tetragonal WO3 (space group P4/ncc, #130), -3% uniaxial deformation along [110] by r2SCAN meta-GGA -> lattice constant a 5.108 Å, lattice constant c 8.040 Å, density 7.343 g/cm³, mean distance to the nearest neighbour 1.810 Å, shortest distance from O to its first shell of neighbours 1.733 Å, longest distance from O to its first shell of neighbours 1.899 Å [experiment: unstrained WO3 (P21/c): density = 7.16 g/cm³ (crystalline, approximate); unstrained WO3 (P4/ncc): a = 5.288, c = 7.863 Å (diffraction)]